First-principles data

With DFT-r2SCAN, we obtain for neutral antisite Hf on the Ni sublattice (site 3 of 3) in YHf2Ni9 [C2/m] (36 atoms per supercell) an electronic density of states near the Fermi level (within about 0.4 eV) of 0.791 states/eV per atom. Calculations on Sr2Rh4Sn3Bi [P-4m2] with r2SCAN+SOC yield an electronic density of states near the Fermi level (within about 0.4 eV) of 0.561 states/eV per atom. Calculations on the neutral Y self-interstitial in Y3Pd12Bi [P4/mmm] (32 atoms per supercell) with DFT-r2SCAN yield an electronic density of states near the Fermi level (within about 0.4 eV) of 0.281 states/eV per atom. Calculations on CuAl2-type FeGe2 with MS1 yield an electronic density of states near the Fermi level (within about 0.4 eV) of 0.374 states/eV per atom, a spin polarisation near the Fermi level of 4.21 % and a maximum site-projected spin moment of 1.492 μB. Experimentally, it has an ordered moment of 1.2 μB (tetragonal Al2Cu type, for Fe). Calculations on Hf2Co6B [P4/mmm] with r2SCAN+rVV10 yield an electronic density of states near the Fermi level (within about 0.4 eV) of 0.499 states/eV per atom, a spin polarisation near the Fermi level of -70.14 % and a maximum site-projected spin moment of 0.880 μB. Calculations on a substitutional Zn impurity at the Ge site (site 1 of 3) in HfCo6Ge4Si2 [P312] (substituted fraction x = 1/12) with DFT (LDA) (remark: doubtful: the cells may differ in a second way, such as a distortion that only some of them made, so their differences needn't come from the stated change) yield an electronic density of states near the Fermi level (within about 0.4 eV) of 0.618 states/eV per atom. With DFT-PBEsol, we obtain for a substitutional Se impurity at the P site in La6AsP2Te3 [P-1] (substituted fraction x = 1/8) an electronic density of states near the Fermi level (within about 0.4 eV) of 0.431 states/eV per atom. With r2SCAN+D3(BJ), we obtain for TiNbPdZn [P4mm] an electronic density of states near the Fermi level (within about 0.4 eV) of 0.729 states/eV per atom. Calculations on a neutral Pd-on-Ag antisite in FePd9Ag2 [P4/mmm] (24-atom cell) with DFT-PBEsol yield an electronic density of states near the Fermi level (within about 0.4 eV) of 1.067 states/eV per atom, a spin polarisation near the Fermi level of -16.66 %, a net spin magnetic moment per cell of 10.08 μB and a maximum site-projected spin moment of 3.346 μB. Calculations on neutral antisite Zr on the W sublattice in ZrTiW2Si8 [C222] (24 atoms per supercell) with r2SCAN-L yield an electronic density of states near the Fermi level (within about 0.4 eV) of 0.312 states/eV per atom. With DFT-r2SCAN, we obtain for Hf3WAl8 [Cm] an electronic density of states near the Fermi level (within about 0.4 eV) of 0.447 states/eV per atom. With vdW-DF2, we obtain for Mg2Si [Pnma] an electronic density of states near the Fermi level (within about 0.4 eV) of 0.213 states/eV per atom.